* CdAs2 (space group I4122), (100) surface: r2SCAN+rVV10 γ_surf 0.7 J/m2
* rhombohedral TiCrN2 (space group R-3m, #166): r²SCAN average volume per atom 9 Å³ per atom
* BeSnAsP (space group Cc), (221) surface: r²SCAN γ_surf 0.9 J/m2
* orthorhombic In3Sc7 (space group Cmmm, #65): r2SCAN+rVV10 max. atomic moment 0.52 μB, magnetic polarization J 0.00 T, magnitude of the spin polarization at the Fermi level 0.00 %, E(lowest non-FM order) − E(FM) -9 meV per magnetic atom
* monoclinic BaN6 (space group P2_1/m, #11): HSE06, on the structure from r2SCAN+rVV10, of the electrons alone, at long wavelengths n (HSE06) 1.714, Δn (HSE06) 0.315
* orthorhombic BiSbS3 (space group Pnma, #62), wavelength: 980, thickness: 1500, diameter: 30, bias: 3, gap: HSE06, bands: hse06, hole mobility: 5.2: a photodiode's simulation (drift-diffusion from r2SCAN and HSE06, with an input set by hand) (remark: with an input set by hand) quantum efficiency under 980 nm illumination 0.00 %, η × f_3dB 0.00 GHz
* Y3TaO7 (space group C2221): r²SCAN r2SCAN electronic dielectric constant 4.19
* tetragonal InPS4 (space group I-4, #82): G0W0 from r2SCAN onset of fast impact ionization (II) by conduction electrons in one-shot GW 6.46 eV, calculated G0W0 band gap used for the impact ionization rates 4.05 eV, G0W0 onset energy for rapid impact ionization by hot holes 5.5 eV, hot-electron lifetime 15 eV above the conduction band edge (G0W0) 0.62 fs [observed: band gap 3.44 eV]
* CsYZnTe3 (space group Cmcm): derived from AMSET without the carriers' screening of phonons (r2SCAN's bands fitted to HSE06's, with spin-orbit coupling), and from the phonons' Boltzmann equation (r2SCAN+rVV10) dimensionless figure of merit at 900 K, optimised over electron concentration, with the phonon thermal conductivity scaled from 300 K 0.88
* tetragonal FeKO2 (space group I-42d, #122): r²SCAN average volume per atom 16 Å³ per atom [observed: FeKO2 (Pbca): volume 15.55 Å³/atom (diffraction)]
* In2V2O7 (space group C2/m): r2SCAN+U thermal-conductivity-weighted median phonon mean free path Λ50 at room temperature (Boltzmann transport, r2SCAN with Hubbard U) 27.4 nm, four-phonon scattering fraction for heat-carrying modes at room temperature from the Boltzmann transport equation with r2SCAN+U 7.0 %
* rhombohedral Sr6ScGaB6O18 (space group R-3, #148): HSE06 ΔHf -2.9 eV per atom